DFT results

compound	space group	method	calculated E_g [eV]	observed
BaSiN2	Cmce	HSE06@PBE	4.18	band gap 4.1 eV (powder, diffuse reflectance)